1. Ge₈SSe₇ (Cm, #8): rev-vdW-DF2 calculated energy gap 0.72 eV
2. Al₆P₅As (Pmm2, #25): HSE06@PBE calculated energy gap 2.07 eV
3. cubic CsPbF₃ (Pm3̄m, #221), biaxially strained by -1.5% in the (001) plane: PBEsol calculated energy gap 2.32 eV
4. Zr3Si3N8 (R3), +2.4% biaxial strain in the (0001) plane, other dimensions held: HSE06@PBE calculated energy gap 3.75 eV
5. 2H-PbI₂ (P3̄m1, #164), biaxially strained by -3% in the (0001) plane: LDA calculated energy gap 2.09 eV [expt.: unstrained PbI2 (P-3m1): band gap = 2.5 eV]
6. LuInO3 (R-3): PBEsol0 calculated energy gap 5.00 eV
7. InGaAlN₃ (Cm, #8): r2SCAN calculated energy gap 1.68 eV
8. alpha-Al₂S₃: HSE06@PBE calculated energy gap 4.11 eV [expt.: band gap = 4.1 eV]
9. PbBr₄ (P4̄3m, #215): GW (G0W0@PBE) calculated energy gap 1.50 eV
10. WMoS₄ (P6̄m2, #187), biaxially strained by +1.5% in the (0001) plane: optB88-vdW calculated energy gap 0.61 eV [expt.: unstrained WMoS4 (alloy, P63/mmc): band gap = 1.4 eV (photoluminescence at ambient conditions)]
11. MgCdSeTe (Pmm2, #25): PBEsol calculated energy gap 1.15 eV
12. ZnSnO₂ (P4/nmm, #129): r2SCAN+D3(BJ) calculated energy gap 1.50 eV
13. LaYAl₂O₆ (Imm2, #44): HSE06 calculated energy gap 5.75 eV
14. BaCaYNbO6 (F-43m): PBEsol calculated energy gap 2.91 eV
15. RbAuSe (Cmcm): HSE06@PBE calculated energy gap 2.61 eV
16. Ta2O5 (Cmmm): LDA calculated energy gap 2.04 eV [expt.: Ta2O5 (phase not stated): band gap = 4.0 eV]
17. Sc₂TaNbO₈ (Immm, #71): PBEsol calculated energy gap 2.24 eV
18. Ir2Co3 (Immm), -2.25% biaxial strain in the (001) plane, other dimensions held: PBE calculated energy gap 0.00 eV
19. α-NaOH (Cmcm, #63), +5.4% [100]/[010] shear strain: HSE06@PBE calculated energy gap 4.59 eV
20. HfZrO4 (Cmmm): LAK calculated energy gap 4.29 eV
21. rock-salt BaS: PBE calculated energy gap 2.19 eV [expt.: band gap = 3.88 eV]
22. Pb₃SSe₂ (P3̄m1, #164): HSE06@PBE calculated energy gap 0.56 eV
23. ThSi (P63/mmc), +3% uniaxial strain along [0001]: PBEsol calculated energy gap 0.00 eV
24. BiSbSeTe₂ (Cm, #8), biaxially strained by +4.5% in the (001) plane: r2SCAN+rVV10 calculated energy gap 0.48 eV
25. GaAl5PSb4As (Pm), +1.5% biaxial strain in the (100) plane, other dimensions held: PBE calculated energy gap 0.37 eV
26. MgGeN₂ (P3m1, #156), biaxially strained by +0.5% in the (0001) plane: PBE calculated energy gap 0.00 eV [expt.: MgGeN2 (Pna21): band gap = 4.28 eV (film, optical transmittance)]
27. HfPtS₄ (P2/m, #10): LDA calculated energy gap 0.55 eV
28. Li₂O (Fm3̄m, #225), under 4 GPa: GLLB-SC calculated energy gap 9.33 eV [expt.: Li2O (Fm-3m) at ambient pressure: band gap = 8.0 eV]
29. CuIn₂SnO₆ (P6̄m2, #187), (0001) biaxial strain, ε_∥ = +1%, ε_⊥ = 0: PBEsol calculated energy gap 0.00 eV
30. Sb2Se2Te (R-3m), -1.5% uniaxial strain along [1-100]: LDA (VWN) (remark: doubtful: the gap is so narrow that the bands may be crossed or inverted) calculated energy gap 0.06 eV
31. CoWP (Pnma, #62), biaxially strained by -0.5% in the (001) plane: PBE calculated energy gap 0.00 eV
32. rock-salt HfB: PBE calculated energy gap 0.00 eV [expt.: band gap = 0 eV (cubic, a metal, no gap)]